Simulation summary

defect chalcopyrite HgGa2S4
functional: DFT-r2SCAN
ΔH_f: -0.68 eV per atom

TmPtIn (P-62m)
functional: DFT-PBE
cell volume per atom: 21.4 Å³ per atom

Sr2MnGaO5 (Ima2)
functional: r²SCAN+U+rVV10
density: 5.31 g/cm^3
energy relative to competing phases: -13 meV per atom

Na11HgMo4F22 (P1)
functional: r²SCAN+U
density: 3.74 g/cm^3
energy relative to competing phases: 63 meV per atom

CsCrS2 (Immm)
functional: r²SCAN+rVV10
density: 3.55 g/cm^3
energy relative to competing phases: 77 meV per atom
E_coh: 3.82 eV per atom

La2Co2GaSi (P4mm)
functional: DFT-r2SCAN
total magnetic moment per atom: 0.00 μB per atom

K2LiCoH6 (P-3m1)
functional: DFT-PBE
ΔH_f: -0.31 eV per atom

ZrZn (Pm-3m)
functional: r²SCAN+rVV10
cell volume per atom: 18.2 Å³ per atom
observed: volume 18.56 Å³/atom (diffraction)

NaLiFe2S4 (P21)
functional: DFT-r2SCAN
cell volume per atom: 21.4 Å³ per atom

Cr2OCl2 (C2/c)
functional: r²SCAN+U fit to orders, Monte Carlo
Néel temperature from energy mapping: 163 K

K2RuF6 (P-3m1)
functional: r²SCAN+rVV10
ΔH_f: -2.63 eV per atom

Lu2TaNbO8 (P2)
functional: DFT-r2SCAN
density: 8.80 g/cm^3
energy relative to competing phases: 3 meV per atom
E_coh: 7.29 eV per atom